Simulation summary

GeSn in Pmma, orthorhombic, (001)-oriented surface, 6.2 Å film, hydrogen-capped | r2SCAN+SOC | ionization energy: 5.00 eV
CrLiSSe in R3m, rhombohedral, (11-20)-oriented surface, 7.2 Å film | DFT (r2SCAN) | electron affinity: 4.69 eV
Ga2SSe in P3m1, trigonal | PBE+D3(BJ) | calculated largest gap near E_F: 1.123 eV | calculated energy gap between occupied and unoccupied states: 1.123 eV
MoSSe in P3m1, trigonal | rev-vdW-DF2 | calculated largest gap near E_F: 0.600 eV | calculated energy gap between occupied and unoccupied states: 0.600 eV; vs experiment: MoSSe (P3m1): optical gap = 1.68 eV (film, 1 layer, photoluminescence)
CsGaS2-mC16 in C2/c, neutral Cs vacancy, 32-atom cell | r2SCAN+D4 | total spin moment per cell: 0.978 Bohr magnetons | maximum local spin moment: 0.066 Bohr magnetons
AgCo in P-6m2, hexagonal, (11-20)-oriented surface, 8.0 Å film | DFT-PBE | vacuum work function: 3.92 eV
PdPt7Se8 in Pm | DFT (LDA) (remark: doubtful: it includes the strain energy of another functional's geometry) | mixing enthalpy with respect to P42/m PdSe and P42/m PtSe: -0.716 meV atom⁻¹
MoSe6Te2W3 in P3m1, trigonal, arsenic at the selenium position (site 1 of 6), 1 in 18 | PBE+D3(BJ) | calculated energy gap between occupied and unoccupied states: 0.000 eV
CIn2N in R-3m, rhombohedral, neutral carbon-site vacancy, 28-atom cell | DFT (r2SCAN) | DOS near E_F (about ±0.4 eV): 0.286 states/eV per atom
CdS3Zn2 in I-4m2, tetragonal, chlorine at the sulfur position (next to 2 Cd and 2 Zn), 1 in 15 | DFT (r2SCAN) | lattice parameter a: 3.923 Å | unit-cell edge length c: 17.02 Å | average distance from the impurity site to the 4 nearest atoms: 2.642 Å | volume change per atom: 2.166 %
InNa3 in I4/mmm, tetragonal, (100)-oriented surface, 9.7 Å film | DFT (LDA) | vacuum work function: 2.92 eV
Si2CGe in P3m1, neutral Ge vacancy (site 1 of 3), 36-atom cell | GFN1-xTB (tight binding) | DOS near E_F (about ±0.4 eV): 0.146 states/eV per atom
MoNbS2Se2 in P3m1, trigonal, neutral selenium-site vacancy (next to 3 Mo), 24-atom cell, from the pure elements | r2SCAN+D3(BJ) | formation enthalpy: 3.36 eV
CoCu2 in Fm-3m, cubic, (110)-oriented surface, 7.8 Å film | DFT-PBE (remark: doubtful) | DOS near E_F (about ±0.2 eV): 1.115 states/eV per atom
indium metal, (001)-oriented film, about 9 Å thick, with Al for the outermost In | DFT-PBEsol | mean nearest-neighbour (NN) spacing: 2.967 Å | separation of the outermost nuclei along the surface normal: 5.381 Å | distance from a substituted site to the nearest host atom in the film: 2.967 Å
Al2CuRu in P4/mmm, tetragonal, (110)-oriented surface, 6.4 Å film | PET-OMat-S (machine-learned potential) | surface energy: 1.66 J/m2